When ferroselite (iron diselenide) (under 6 GPa) is calculated with PET-OMat-S (machine-learned potential), the volume per atom is 16 Å³/atom. As measured, FeSe2 (Pnnm) at ambient pressure has a volume of 16.51 Å³/atom (148 K, diffraction).